Calculations on 3R-tungsten diselenide (R3m) with r2SCAN+D3(BJ) yield an E_form of -0.62 eV/atom. As measured, WSe2 (P63/mmc) has a formation enthalpy of -185.3 kJ/mol (298 K).
With r2SCAN, we obtain for ZnPtIrMg (F-43m) a density of states within about 0.2 eV of the Fermi energy of 0.264 states/eV per atom, a mean Fermi speed of 9.527 10⁵ m/s, a direction-averaged Drude plasma frequency of 6.669 eV and a mean ρ_0 × λ over crystal directions of 10.87 10⁻¹⁶ Ω m².
Calculations on Sr2AgAuNi2Si4 (C222) with PBEsol yield an E_form of -0.46 eV/atom.
Calculations on Cd2MgF6 (P-31m) with HSE06 yield a theoretical VBM–CBM gap of 5.77 eV.
With PBEsol, we obtain for Ga5PAsSb3 (R3m) (under uniaxial strain of +0.5% in the [11-20] direction) a min. optical phonon freq. at Γ (imag. as negative) of 34.58 1/cm.
Calculations on BaCu2GeS3Se (P1) with PET-MAD-S 1.6 (machine-learned potential) (remark: without LO-TO splitting) yield a highest optical phonon frequency at Γ of 370 1/cm.
Calculations on Zn2Y (Fd-3m) with MS2 yield a density of states within about 0.2 eV of the Fermi energy of 0.661 states/eV per atom.
Calculations on HfTeH2 (Pmn2_1) with r2SCAN yield a V/N of 13.8 Å3/atom.
With PET-OMAD-S (machine-learned potential), we obtain for Be8Se7O (P3m1) a V/N of 15.4 Å3/atom.
With HSE06, we obtain for Pd4VW (P4/mmm) (remark: doubtful: it includes the strain energy of another functional's geometry) an E_form of -0.17 eV/atom.
With BEEF-vdW, we obtain for Ni2SrK2S4 (C2/m) a net spin moment of 0.30 μ_B/atom.
With PBEsol, we obtain for AgRb3Cs2O2Te (Pmm2) a V/N of 35.0 Å3/atom.
With PET-OMAD-S (machine-learned potential), we obtain for cubic perovskite BaNbO3 (Pm-3m) a compression modulus of 178 GPa.
With MACE-MPA-0 (machine-learned potential), we obtain for RhPt2Mo4Nb (P-4m2) a Voigt–Reuss–Hill shear modulus of 60.00 GPa, a Hill Young's modulus E_H of 165.7 GPa, an elastic stiffness coefficient c11 of 381.4 GPa, an elastic stiffness coefficient c12 of 160.9 GPa, an elastic stiffness coefficient c13 of 153.4 GPa and an elastic stiffness coefficient c33 of 381.9 GPa.
With PET-OMAD-S (machine-learned potential), we obtain for Mg2Cd2SeTe3 (R3m) (remark: without LO-TO splitting) a highest optical phonon frequency at Γ of 265 1/cm.
Calculations on SnGeAs2 (Cm) with MS1 (remark: doubtful: it includes the strain energy of another functional's geometry) yield an E_form of -0.03 eV/atom.
Calculations on Ga2SrGe2 (P-3m1) with PET-OMat-S (machine-learned potential) (remark: without LO-TO splitting) yield a highest optical phonon frequency at Γ of 187 1/cm.
Calculations on ZnCo4V3 (R-3m) with r2SCAN yield a net spin moment of 0.62 μ_B/atom.
Calculations on CdZnO2 (P-4m2) with HSE06 yield a theoretical VBM–CBM gap of 1.25 eV.
Calculations on Cu4W (I4/mmm) with PBEsol yield a density of states within about 0.2 eV of the Fermi energy of 0.407 states/eV per atom, a Voigt–Reuss–Hill shear modulus of 73.68 GPa, a Hill Young's modulus E_H of 196.4 GPa, an elastic stiffness coefficient c11 of 329.1 GPa, an elastic stiffness coefficient c12 of 123.9 GPa and an elastic stiffness coefficient c13 of 157.8 GPa.
With AM05, we obtain for ScNi2Ge2 (I4/mmm) a density of states within about 0.2 eV of the Fermi energy of 0.778 states/eV per atom.
With PBEsol, we obtain for AuLaSe2 (Pnnm) (under biaxial strain of -3% in the (010) plane) a strain energy per atom of 5.155 meV atom⁻¹ and an average in-plane stress (σ_xx + σ_yy)/2 (tensile > 0) of -1.011 GPa.
With revTPSS, we obtain for Ta4CN (C2/m) a density of states within about 0.2 eV of the Fermi energy of 0.377 states/eV per atom.
With r2SCAN, we obtain for Cd3BeS4 (I-42m) (constrained to the BeCd3Se4 lattice) a static dielectric constant of 11.7.